Crystal, Symmetry, System, Theory, Remark, Result, observed
Ni₄PtAl₅, No. 123, -, PET-OMat-S (machine-learned potential), -, shear modulus (Hill average) 61.63 GPa; Young's modulus (Hill average) 164.2 GPa; elastic constant C11 198.1 GPa; elastic constant C12 142.9 GPa; elastic constant C13 146.5 GPa; elastic constant C33 202.4 GPa, "Ni4PtAl5 (alloy, Pm-3m): Young's modulus = 184 GPa (scanning acoustic microscopy and depth-sensing indentation)"
Ti5SnSi2, I4/mcm, -, SevenNet-0 (machine-learned potential), -, shear modulus (Hill average) 45.73 GPa; Young's modulus (Hill average) 120.8 GPa; elastic constant C11 197.4 GPa; elastic constant C12 77.91 GPa; elastic constant C13 86.18 GPa; elastic constant C33 131.8 GPa, -
ordered Mn₂FeIn₀.₅Ga₀.₅, No. 47, -, PET-OMat-S (machine-learned potential), -, shear modulus (Hill average) 57.31 GPa; Young's modulus (Hill average) 127.3 GPa; Poisson's ratio (Hill average) 0.111; longitudinal speed of sound in a polycrystal 4.005 km/s; transverse speed of sound in a polycrystal 2.649 km/s; elastic Debye temperature 366.0 K, -
Mg₂Sc₂Cu, No. 139, -, PET-OMat-S (machine-learned potential), -, shear modulus (Hill average) 30.74 GPa; Young's modulus (Hill average) 76.86 GPa; elastic constant C11 88.80 GPa; elastic constant C12 30.18 GPa; elastic constant C13 40.08 GPa; elastic constant C33 65.45 GPa, -
CoFe, No. 62, on the lattice of CoRh, MACE-MPA-0 (machine-learned potential), -, shear modulus (Hill average) 27.40 GPa; Young's modulus (Hill average) 76.72 GPa; Poisson's ratio (Hill average) 0.400; longitudinal speed of sound in a polycrystal 4.687 km/s; transverse speed of sound in a polycrystal 1.912 km/s; elastic Debye temperature 276.1 K, -
Al₃GaN₃P, No. 8, -, PET-MAD-S 1.6 (machine-learned potential), -, shear modulus (Hill average) 88.78 GPa; Young's modulus (Hill average) 224.6 GPa; highest zone-centre vibration of the computed cell 733.7 cm⁻¹; energy relative to the Pm order -4.623 meV/atom; Poisson's ratio (Hill average) 0.265; Vickers hardness (empirical estimate) 13.40 GPa, -
Pb₄SnS₃Se₂, No. 139, -, N12, -, shear modulus (Hill average) 29.40 GPa; Young's modulus (Hill average) 74.11 GPa; elastic constant C11 90.71 GPa; elastic constant C12 51.48 GPa; elastic constant C13 14.61 GPa, -
Cr₅Co, No. 65, -, MACE-MPA-0 (machine-learned potential), not the ground state, shear modulus (Hill average) 101.9 GPa; Young's modulus (Hill average) 255.6 GPa; Poisson's ratio (Hill average) 0.254; longitudinal speed of sound in a polycrystal 6.359 km/s; transverse speed of sound in a polycrystal 3.653 km/s; elastic Debye temperature 534.3 K, -
HfTiCoIn, No. 99, -, PET-OMat-S (machine-learned potential), -, shear modulus (Hill average) 24.11 GPa; Young's modulus (Hill average) 67.58 GPa; elastic constant C11 160.9 GPa; elastic constant C12 79.47 GPa; elastic constant C13 106.2 GPa; elastic constant C33 125.7 GPa, -
Ti₄CoAg, No. 123, -, EAM (force field), doubtful: it relaxed to a cell whose proportions differ from the given one's by over 8%, shear modulus (Hill average) 35.21 GPa; Young's modulus (Hill average) 95.23 GPa; elastic constant C11 150.3 GPa; elastic constant C12 65.30 GPa; elastic constant C13 102.5 GPa; elastic constant C33 130.7 GPa, -
Cd₅Be₃S₇Te, No. 8, -, MACE-MPA-0 (machine-learned potential), -, shear modulus (Hill average) 22.01 GPa; Young's modulus (Hill average) 57.96 GPa; Poisson's ratio (Hill average) 0.317; longitudinal speed of sound in a polycrystal 4.313 km/s; transverse speed of sound in a polycrystal 2.233 km/s; elastic Debye temperature 265.1 K, -
Mn₄Ni₃Al, No. 71, -, MACE-MPA-0 (machine-learned potential), doubtful: it relaxed to a cell whose proportions differ from the given one's by over 8%, shear modulus (Hill average) 62.18 GPa; Young's modulus (Hill average) 155.1 GPa; Poisson's ratio (Hill average) 0.247; longitudinal speed of sound in a polycrystal 4.944 km/s; transverse speed of sound in a polycrystal 2.865 km/s; elastic Debye temperature 418.4 K, -
AgGa₂S₃Br, No. 8, on the lattice of AgGa2S3I, r2SCAN, -, shear modulus (Hill average) 16.25 GPa; Young's modulus (Hill average) 41.67 GPa; Poisson's ratio (Hill average) 0.282; longitudinal speed of sound in a polycrystal 3.626 km/s; transverse speed of sound in a polycrystal 1.999 km/s, -
Sc₄BiS₃, No. 47, -, MACE-MPA-0 (machine-learned potential), -, shear modulus (Hill average) 41.30 GPa; Young's modulus (Hill average) 105.0 GPa; Poisson's ratio (Hill average) 0.272; longitudinal speed of sound in a polycrystal 5.139 km/s; transverse speed of sound in a polycrystal 2.878 km/s; elastic Debye temperature 350.2 K, -
antiperovskite Mn₄N, No. 221, -, SevenNet-l3i5 (machine-learned potential), -, shear modulus (Hill average) 87.56 GPa; Young's modulus (Hill average) 225.5 GPa; elastic constant C11 401.9 GPa; elastic constant C12 64.21 GPa; elastic constant C44 54.58 GPa; Poisson's ratio (Hill average) 0.287, -
CoPt₃Ti₃Al, No. 21, -, EAM (force field), -, shear modulus (Hill average) 47.45 GPa; Young's modulus (Hill average) 130.7 GPa; Poisson's ratio (Hill average) 0.377; longitudinal speed of sound in a polycrystal 4.675 km/s; transverse speed of sound in a polycrystal 2.075 km/s; elastic Debye temperature 280.6 K, -
LiSnCl3, Pm, -, SevenNet-l3i5 (machine-learned potential), -, shear modulus (Hill average) 5.38 GPa; Young's modulus (Hill average) 13.04 GPa; Poisson's ratio (Hill average) 0.211; longitudinal speed of sound in a polycrystal 2.425 km/s; transverse speed of sound in a polycrystal 1.467 km/s; elastic Debye temperature 154.0 K, -
CaPdBN, No. 129, -, SevenNet-l3i5 (machine-learned potential), -, shear modulus (Hill average) 39.86 GPa; Young's modulus (Hill average) 106.0 GPa; elastic constant C11 131.8 GPa; elastic constant C12 89.72 GPa; elastic constant C13 77.79 GPa; elastic constant C33 181.1 GPa, -
Mg₃Y₂LuN₃O₃, No. 12, on the lattice of Mg3LuSc2N3O3, PBEsol, -, shear modulus (Hill average) 155.8 GPa; Young's modulus (Hill average) 388.4 GPa; Poisson's ratio (Hill average) 0.246; longitudinal speed of sound in a polycrystal 8.407 km/s; transverse speed of sound in a polycrystal 4.877 km/s, -
zincblende CuBr, -, -, PBEsol, -, shear modulus (Hill average) 12.05 GPa; Young's modulus (Hill average) 33.66 GPa; elastic constant C11 63.13 GPa; elastic constant C12 49.87 GPa; elastic constant C44 17.96 GPa, "C11 = 43.5 GPa, C12 = 34.9 GPa, C44 = 14.7 GPa"
Ti₂MnAu₉, No. 123, -, PET-OMat-S (machine-learned potential), -, shear modulus (Hill average) 11.25 GPa; Young's modulus (Hill average) 32.70 GPa; elastic constant C11 128.1 GPa; elastic constant C12 110.8 GPa; elastic constant C13 108.2 GPa; elastic constant C33 133.8 GPa, -
Au2Ag6As, Immm, on the lattice of Au2Ag6Sb, PET-OMAD-S (machine-learned potential), -, shear modulus (Hill average) 25.34 GPa; Young's modulus (Hill average) 69.72 GPa; Poisson's ratio (Hill average) 0.376; longitudinal speed of sound in a polycrystal 3.299 km/s; transverse speed of sound in a polycrystal 1.472 km/s; elastic Debye temperature 190.1 K, -
FePd₄Si₂, No. 166, -, PET-OMat-S (machine-learned potential), -, shear modulus (Hill average) 20.36 GPa; Young's modulus (Hill average) 58.46 GPa; elastic constant C11 195.8 GPa; elastic constant C12 168.1 GPa; elastic constant C13 122.8 GPa; elastic constant C33 170.5 GPa, -
Zn2Hg2STe3, P3m1, -, r2SCAN, -, shear modulus (Hill average) 16.92 GPa; Young's modulus (Hill average) 45.40 GPa; elastic constant C11 70.59 GPa; elastic constant C12 37.39 GPa; elastic constant C13 30.05 GPa; elastic constant C33 94.90 GPa, -
Pt3Pb7, Im-3m, -, MACE-MPA-0 (machine-learned potential), -, shear modulus (Hill average) 12.09 GPa; Young's modulus (Hill average) 34.12 GPa; elastic constant C11 77.67 GPa; elastic constant C12 57.10 GPa; elastic constant C44 13.47 GPa; Poisson's ratio (Hill average) 0.411, -
Ru₃PdGa₄, No. 166, -, SevenNet-l3i5 (machine-learned potential), -, shear modulus (Hill average) 28.28 GPa; Young's modulus (Hill average) 80.54 GPa; elastic constant C11 212.9 GPa; elastic constant C12 164.6 GPa; elastic constant C13 152.2 GPa; elastic constant C33 227.8 GPa, -
ordered GaP₀.₂₅As₀.₂₅Sb₀.₅, No. 8, -, PET-OMat-S (machine-learned potential), -, shear modulus (Hill average) 31.91 GPa; Young's modulus (Hill average) 79.65 GPa; Poisson's ratio (Hill average) 0.248; Vickers hardness (empirical estimate) 4.819 GPa; longitudinal speed of sound in a polycrystal 4.367 km/s; transverse speed of sound in a polycrystal 2.529 km/s, -
Zr3Au3Zn3Al2Ga, P-1, -, PET-OMat-S (machine-learned potential), -, shear modulus (Hill average) 42.41 GPa; Young's modulus (Hill average) 112.7 GPa; Poisson's ratio (Hill average) 0.328; longitudinal speed of sound in a polycrystal 4.230 km/s; transverse speed of sound in a polycrystal 2.140 km/s; elastic Debye temperature 274.1 K, -
Bi2Ge2S7, C2/m, -, MACE-MPA-0 (machine-learned potential), -, shear modulus (Hill average) 8.64 GPa; Young's modulus (Hill average) 23.47 GPa; Poisson's ratio (Hill average) 0.359; longitudinal speed of sound in a polycrystal 3.011 km/s; transverse speed of sound in a polycrystal 1.413 km/s; elastic Debye temperature 156.9 K, -
HfTiS2Se2, P2/m, on the lattice of HfZrS2Se2, r2SCAN+D3(BJ), -, shear modulus (Hill average) 21.65 GPa; Young's modulus (Hill average) 50.49 GPa; Poisson's ratio (Hill average) 0.166, -
SrMg2Au2Pb2, R-3m, -, PET-MAD-S 1.6 (machine-learned potential), -, shear modulus (Hill average) 18.28 GPa; Young's modulus (Hill average) 47.81 GPa; elastic constant C11 101.6 GPa; elastic constant C12 36.59 GPa; elastic constant C13 20.64 GPa; elastic constant C33 47.39 GPa, -
NaCd₂GaO₄, No. 121, -, MACE-MPA-0 (machine-learned potential), -, shear modulus (Hill average) 24.02 GPa; Young's modulus (Hill average) 65.31 GPa; elastic constant C11 118.1 GPa; elastic constant C12 65.22 GPa; elastic constant C13 72.09 GPa; elastic constant C33 74.30 GPa, -